Simulation summary

crystal & space group & case & method & remark & maximum local spin moment [μ_B] & lab value \\
\hline
Sr2Co2O5 & P4/mmm & - & DFT (PBEsol) & - & 2.154 & SrCoO2.5 (Ima2): ordered moment 3.12 μB (for Co, give or take 0.13, the larger of two, on the octahedral site, at 10 K, by neutron diffraction, on a powder) \\
monoclinic MgI₂O₆ & P2₁ & fluorine dopant on an oxygen site (site 1 of 6), F doping level: 8.33% & DFT (PBE) & doubtful & 0.368 & - \\
In7Te10 & R32 & neutral In vacancy (site 3 of 3), 34-atom cell & DFT (r2SCAN) & - & 0.110 & - \\
tetragonal barium zirconium oxide (BaZrO₃) & I4/mcm & neutral barium monovacancy, 30-site supercell & DFT (PBEsol) & - & 0.132 & - \\
trigonal aluminium antimonide (AlSb) & P3m1 & neutral antisite aluminum on the antimony sublattice, 36-atom supercell at +1% (0001) epitaxial strain & AM05 & - & 0.000 & - \\
rhombohedral indium gallium zinc oxide (InGaZnO₄) & R3m & mercury dopant on a gallium site, 1 in every 4 substituted & DFT (PBE) & - & 0.231 & - \\
monoclinic VHfO₄(001) surface & P2₁ & 9.9 Å thick & DFT (PBEsol) & - & 0.862 & - \\
rhombohedral CrNaSe₂(11-20) surface & R-3m & 3.8 Å thick & DFT (LDA) & - & 3.003 & - \\
tetragonal ZrSi₅N₈ & I-4 & vanadium dopant on a silicon site (site 1 of 2), 1 in every 10 substituted & mBJ & - & 0.867 & - \\
MnVO4 & Pmn21 & (100) surface, 8.6 Å film & DFT (PBE) & doubtful & 3.031 & - \\
rhombohedral BiFeO3 & R3c & - & AM05 & - & 3.490 & ordered moment 3.75 μB (R3c, for Fe) \\
Rb2KVF6 & Fm-3m & - & DFT (PBEsol) & - & 1.799 & - \\
cubic perovskite KMnF3 & Pm-3m & - & DFT (LDA) & not the ground state & 4.892 & ordered moment 5 μB (perovskite, for Mn) \\
RuFe2Ni & P4/mmm & - & DFT (r2SCAN) & - & 3.031 & - \\
monoclinic MnNaF₄(001) surface & P2₁/c & 11.2 Å thick & DFT (PBE) & - & 3.647 & - \\
monoclinic ordered In₀.₈Ga₀.₂P & Cm & neutral indium monovacancy (site 4 of 4), 30-site supercell & RPBE & - & 0.106 & - \\